{"compound": "In4N3Sb", "space_group": "No. 156", "system": "fixed In4N3As cell", "method": "AM05", "density of states within about 0.2 eV of the Fermi energy [states/eV per atom]": 0.233}
{"compound": "SrRhZnAl2", "space_group": "I4mm", "method": "PET-OMat-S (machine-learned potential)", "remark": "without LO-TO splitting", "maximum zone-center phonon frequency (no LO-TO splitting) [cm⁻¹]": 291}
{"compound": "CsKCdS2", "space_group": "No. 156", "method": "HSE06", "calculated E_gap [eV]": 1.50}
{"compound": "Cs3Ag2I", "space_group": "No. 123", "method": "PBEsol", "remark": "without LO-TO splitting", "maximum zone-center phonon frequency (no LO-TO splitting) [cm⁻¹]": 73}
{"compound": "LaNiCuSi", "space_group": "P63mc", "method": "PET-OMat-S (machine-learned potential)", "E_f [eV atom⁻¹]": -0.52}
{"compound": "TaSi2", "space_group": "Cmcm", "method": "r²SCAN", "remark": "without LO-TO splitting", "maximum zone-center phonon frequency (no LO-TO splitting) [cm⁻¹]": 449}
{"compound": "BaNi3", "space_group": "No. 166", "system": "-1% strain applied along the [0001] axis", "method": "r²SCAN", "mean transverse strain ε_trans [%]": 0.088}
{"compound": "K2TlCl3", "space_group": "No. 71", "method": "RS-DDH", "calculated E_gap [eV]": 6.33}
{"compound": "CsKAgAs", "space_group": "Ama2", "method": "PBEsol", "volume per atom [Å3/atom]": 32.4}
{"compound": "NaCl2", "space_group": "No. 139", "method": "PBEsol", "volume per atom [Å3/atom]": 26.3}
{"compound": "CaRhO6Br", "space_group": "No. 149", "method": "HSE06", "calculated E_gap [eV]": 1.97}
{"compound": "LaCuIn2Si", "space_group": "No. 44", "method": "LDA", "remark": "doubtful: it includes the strain energy of another functional's geometry", "E_f [eV atom⁻¹]": -0.30}
{"compound": "Al6P5Sb", "space_group": "No. 156", "method": "TPSS", "remark": "doubtful: the gap is so narrow that the bands may be inverted", "effective mass of electrons [m_0]": 0.35}
{"compound": "La4Ga3Si5", "space_group": "No. 8", "method": "PBEsol", "density of states within about 0.4 eV of the Fermi energy [states/eV per atom]": 0.489, "isotropic shear modulus μ (Hill approximation) [GPa]": 43.70, "E_VRH [GPa]": 111.2, "VRH Poisson's ratio": 0.272, "v_L (polycrystal) [km s⁻¹]": 4.897, "transverse wave speed c_T in a polycrystalline solid [km s⁻¹]": 2.741}
{"compound": "Mn3SnAs", "space_group": "P-4m2", "method": "PBEsol+DMFT", "maximum long-time d-shell magnetic moment in the paramagnetic phase [Bohr magnetons]": 3.329, "largest instantaneous d-shell magnetic moment [Bohr magnetons]": 3.545}
{"compound": "CuInSnS4", "space_group": "No. 82", "method": "optB88-vdW", "direction-averaged hole mass m_h (harmonic mean) [m_0]": 0.315, "isotropic shear modulus μ (Hill approximation) [GPa]": 9.06, "E_VRH [GPa]": 25.04, "elastic constant C11 [GPa]": 42.42, "elastic constant C12 [GPa]": 30.20}
{"compound": "YAu5", "space_group": "No. 216", "method": "HSE06", "K_0 [GPa]": 126}
{"compound": "In2AlAs2Sb", "space_group": "No. 44", "method": "r2SCAN+D4", "effective mass of electrons [m_0]": 0.04}
{"compound": "Ce2Ru2Zn", "space_group": "No. 71", "system": "fixed La2Ru2Zn cell", "method": "r²SCAN", "average nearest-neighbor distance ⟨d_NN⟩ [Å]": 2.745, "average of the 15 shortest interatomic distances from the Ce site [Å]": 3.341}
{"compound": "TiNiGe", "space_group": "No. 189", "method": "PBEsol", "remark": "without LO-TO splitting", "maximum zone-center phonon frequency (no LO-TO splitting) [cm⁻¹]": 313}
{"compound": "NbTa2Mo", "space_group": "No. 225", "method": "PET-MAD-S 1.6 (machine-learned potential)", "remark": "without LO-TO splitting", "maximum zone-center phonon frequency (no LO-TO splitting) [cm⁻¹]": 185}
{"compound": "Ta2CrMn2Co", "space_group": "No. 12", "method": "PBEsol", "K_0 [GPa]": 273}
{"compound": "NaLaRuH6", "space_group": "No. 216", "system": "+2.25% [001]/[110] shear strain", "method": "r²SCAN", "strain energy per atom [meV/atom]": 0.583, "shear stress component [GPa]": 0.769}
{"compound": "ordered Cs0.5K0.5HI2", "space_group": "No. 97", "system": "under an applied pressure of 1.5 GPa", "method": "PBEsol", "frequency of the lowest Γ-point optical mode (negative values denote imaginary frequencies) [cm⁻¹]": 11.64}
{"compound": "MgTiAg4", "space_group": "Cmmm", "method": "HSE06", "calculated E_gap [eV]": 0.00}
{"compound": "gallium (Ga)", "space_group": "No. 2", "method": "WC", "density of states within about 0.4 eV of the Fermi energy [states/eV per atom]": 0.368}
{"compound": "chalcopyrite silver gallium telluride", "system": "(110)-plane biaxial strain: +1.5%", "method": "PET-OMat-S (machine-learned potential)", "volume per atom [Å3/atom]": 32.3, "observed": "unstrained AgGaTe2 (I-42d): volume 29.51 Å³/atom (diffraction)"}
{"compound": "AlInN2", "space_group": "Pmn21", "method": "PBEsol", "K_0 [GPa]": 163}
{"compound": "scandium oxide (Sc2O3)", "space_group": "No. 12", "method": "MACE-MPA-0+D3(BJ) (machine-learned potential)", "frequency of the lowest Γ-point optical mode (negative values denote imaginary frequencies) [cm⁻¹]": 94.78}
{"compound": "CaCu2Al", "space_group": "R-3m", "method": "MN12-L", "density of states within about 0.2 eV of the Fermi energy [states/eV per atom]": 0.411, "mean Fermi velocity ⟨v_F⟩ [10⁵ m/s]": 7.580}
{"compound": "Ta5V", "space_group": "P4/mmm", "system": "+1.5% uniaxial strain along [110]", "method": "r²SCAN", "frequency of the lowest Γ-point optical mode (negative values denote imaginary frequencies) [cm⁻¹]": 54.13}
{"compound": "ZrNi2Si2", "space_group": "No. 139", "method": "LDA", "remark": "doubtful: it includes the strain energy of another functional's geometry", "E_f [eV atom⁻¹]": -0.90}